Y2ScGaN4 (R-3m), -4.5% uniaxial strain along [1-100]
functional: SevenNet-0+D3(BJ) (machine-learned potential)
volume: 12 Å³/atom

2H-silver
functional: PET-OMAD-S (machine-learned potential)
volume: 17 Å³/atom
experiment: volume 17.81 Å³/atom (diffraction)